At the r2SCAN meta-GGA level, EuC2 in I4/mmm (+1% biaxial strain in the (001) plane) shows a volume per atom of 17 Å³ per atom. Experiment gives unstrained EuC2 (C2/c) a volume of 18.70 Å³/atom (298 K, diffraction).
At the r2SCAN meta-GGA level, ordered Cs0.5K0.5PO2 in C2, monoclinic (remark: doubtful) shows an electron band mass of 1.12 mₑ.
According to DFT (PBEsol), CuMoZrHf in F-43m, cubic (with the lattice vectors of HfZrMoIr) has a min. optical phonon freq. at Γ (imag. as negative) of 150.0 1/cm, a total EPC strength λ of 0.372 and an electron mean free path λ (300 K) of 5.800 nm.
At the PET-OMat-S (machine-learned potential) level, NiV4 in C2/m, monoclinic (-3% (001) biaxial strain) shows a min. optical phonon freq. at Γ (imag. as negative) of 136.9 1/cm.